Simulation summary

| crystal | symmetry | case | functional | remark | result | measured |
|---|---|---|---|---|---|---|
| Na₃AlCSe | Ima2, No. 46 | - | DFT (PBEsol) | - | volume 19.9 Å³ per atom | - |
| GeSi₃O₈ | Cmmm, No. 65 | (010)-plane biaxial strain: -3% | PET-MAD-S 1.6 (machine-learned potential) | - | volume 7.7 Å³ per atom | - |
| LaMnCrIr₂As₁₂ | P1̄, No. 2 | - | DFT (PBE) | - | volume 18.6 Å³ per atom | - |
| Pb₂InSbO₆ | P4/mmm, No. 123 | - | DFT (PBEsol) | doubtful: it includes the strain energy of another functional's geometry | formation energy -1.35 eV per atom | - |
| InB₅N₃P₃ | Amm2, No. 38 | - | r2SCAN+D3(BJ) | - | formation energy 0.02 eV per atom | - |
| ScCo₄Si | P6̄m2, No. 187 | - | PBE+D2 | doubtful: it includes the strain energy of another functional's geometry | formation energy -0.31 eV per atom | - |
| PbRu2SnO6 | P4/mmm | at 8 GPa | DFT-LDA | - | volume 11.3 Å³ per atom | - |
| FeZnAsCl | Cm, No. 8 | - | PBE+D3(BJ) | - | net magnetic moment 0.00 μB per atom | - |
| PbAs2S4 | Pnma | at 3 GPa | DFT (PBE) | - | hole mass (harmonic mean over directions) 0.665 m_e | - |
| K₂Hg₃Ge₂S₈ | C2, No. 5 | uniaxially strained by +1.5% along [100] | DFT (PBEsol) | - | lattice constant a 9.761 Å; lattice constant b 8.267 Å; lattice constant c 9.649 Å; density 4.627 g/cm³; mean distance to the nearest neighbour 2.387 Å; shortest distance from S to its first shell of neighbours 2.181 Å | K2Hg3Ge2S8 (C2): a = 9.595, b = 8.361, c = 9.664 Å (single crystal, 293 K, single-crystal X-ray diffraction, on the paper's own axes); unstrained K2Hg3Ge2S8 (orthorhombic, Aea2): density = 4.674 g/cm³ (calculated from X-ray cell) |
| HfW₃Mo₂N₆ | C2/m, No. 12 | (001) plane strained biaxially by -3.6%, remaining dimensions unchanged | DFT (PBE) | - | calculated band gap 0.00 eV | - |
| NaHF₂ | R3̄m, No. 166 | - | GW (G₀W₀@PBE) | - | calculated band gap 11.49 eV | - |
| Mg₂GeSiO₆ | R3, No. 146 | - | DFT (PBE) | - | hole mass (harmonic mean over directions) 2.277 m_e; shear modulus (Hill average) 104.9 GPa; Young's modulus (Hill average) 262.7 GPa; elastic constant C11 375.1 GPa; elastic constant C12 134.5 GPa | - |
| α-Ti | P6₃/mmc, No. 194 | - | r2SCAN meta-GGA | - | density of states within about 0.2 eV of the Fermi level 0.909 states/eV per atom; mean Fermi velocity 3.141 10⁵ m/s; shear modulus (Hill average) 56.80 GPa; Young's modulus (Hill average) 147.1 GPa; elastic constant C11 199.5 GPa; elastic constant C12 81.86 GPa | shear modulus = 43.8 GPa (293 K, isotropic aggregate), Young's modulus = 116 GPa (ultrasonic pulse-echo), C11 = 160 GPa (single crystal), C12 = 92 GPa (hcp, single crystal, 298 K) |
| K₃P | P6₃/mmc, No. 194 | - | PET-OMAD-S+D3(BJ) (machine-learned potential) | - | shear modulus (Hill average) 9.30 GPa; Young's modulus (Hill average) 23.66 GPa; elastic constant C11 33.15 GPa; elastic constant C12 14.00 GPa; elastic constant C13 5.21 GPa; elastic constant C33 40.21 GPa | - |
| HfSSe | - | two-dimensional crystal | r2SCAN+SOC | - | electron affinity 5.68 eV | - |